r2SCAN+rVV10 gives Sr4Bi6Se13 (space group P21/m, #11) a volume of 29.0 Å³ per atom. Measurements on it find a volume of 28.90 Å³/atom (293 K, diffraction).

r2SCAN+rVV10 predicts that CsAg2I3 (space group Pnma, #62) has a volume of 38.5 Å³ per atom. When it is measured, the volume is 39.52 Å³/atom (diffraction).

r2SCAN gives Ca2AuAl7 (space group P-4m2, #115) a volume of 20.5 Å³ per atom.

r2SCAN predicts that Cr2ZrO8 (space group Pmn21, #31) has a volume of 17.3 Å³ per atom.

r2SCAN+rVV10 gives Rb3AgPu2S6 (space group C2/m) a volume of 26.8 Å³ per atom.

r2SCAN predicts that La2Cr2Si2N (space group C2/m, #12) has a volume of 18.6 Å³ per atom.

r2SCAN gives Tl2Mn2VSe4 (space group C2/m, #12) a volume of 24.4 Å³ per atom.

r2SCAN predicts that YRhPdSn (space group F-43m, #216) has a volume of 18.6 Å³ per atom.

r2SCAN gives Ni4Ga3Si (space group R3, #146) a volume of 11.9 Å³ per atom.

r2SCAN gives Fr2In3 (space group I4/mmm) a volume of 42.3 Å³ per atom.

r2SCAN gives Ca2NiIr3Ge4 (space group P-4m2, #115) a volume of 17.7 Å³ per atom.

r2SCAN gives Mg2Rh5BeB2 (space group P4/mbm) a volume of 12.0 Å³ per atom.

r2SCAN+U predicts that Cs2Cu3FeF12 (space group C2/m, #12) has a volume of 15.2 Å³ per atom.

r2SCAN gives Zr2Ru5B2P (space group P4/mbm, #127) a volume of 12.9 Å³ per atom.

r2SCAN predicts that Sc4PS3 (space group I4/mmm, #139) has a volume of 18.0 Å³ per atom.

r2SCAN gives Pd2Pt5Al (space group Pbam, #55) a volume of 14.9 Å³ per atom.